Q: What does MACE-MPA-0 (machine-learned potential) give for Li2MnMo3O8 [P63mc] (remark: doubtful: it relaxed to a cell whose proportions differ from the given one's by over 8%; without LO-TO splitting)?
A: The highest phonon wavenumber at q = 0 (without LO–TO splitting) is 658 cm⁻¹.

Task: estimate the LDA result for Ga2AlAs3 [Imm2] (remark: without LO-TO splitting).
Answer: highest phonon wavenumber at q = 0 (without LO–TO splitting) 364 cm⁻¹

Q: What does PET-OMat-S (machine-learned potential) give for In6As5Sb [P3m1, no. 156] (remark: without LO-TO splitting)?
A: The highest phonon wavenumber at q = 0 (without LO–TO splitting) is 207 cm⁻¹.

Q: What does MACE-MPA-0 (machine-learned potential) give for Li7Mn4IrO12 [C2] (remark: without LO-TO splitting)?
A: The highest phonon wavenumber at q = 0 (without LO–TO splitting) is 605 cm⁻¹.

Q: What does PET-OMat-S (machine-learned potential) give for TaNbS5 [Amm2] (remark: without LO-TO splitting)?
A: The highest phonon wavenumber at q = 0 (without LO–TO splitting) is 390 cm⁻¹.

Q: What does PBEsol give for SnSiO4 [I-4, no. 82] (remark: without LO-TO splitting)?
A: The highest phonon wavenumber at q = 0 (without LO–TO splitting) is 938 cm⁻¹.

Task: estimate the MACE-MPA-0 (machine-learned potential) result for NbTaSe5 [P2/m, no. 10] (remark: without LO-TO splitting).
Answer: highest phonon wavenumber at q = 0 (without LO–TO splitting) 230 cm⁻¹

Q: What does PET-OMAD-S (machine-learned potential) give for A7 antimony (biaxially strained by -1.5% in the (0001) plane, cell otherwise fixed) (remark: without LO-TO splitting)?
A: The highest phonon wavenumber at q = 0 (without LO–TO splitting) is 134 cm⁻¹.
When unstrained Sb (A7 (Sb-I), R-3m) is measured, the highest zone-centre phonon is 149.8 cm⁻¹ (300 K, Raman spectroscopy).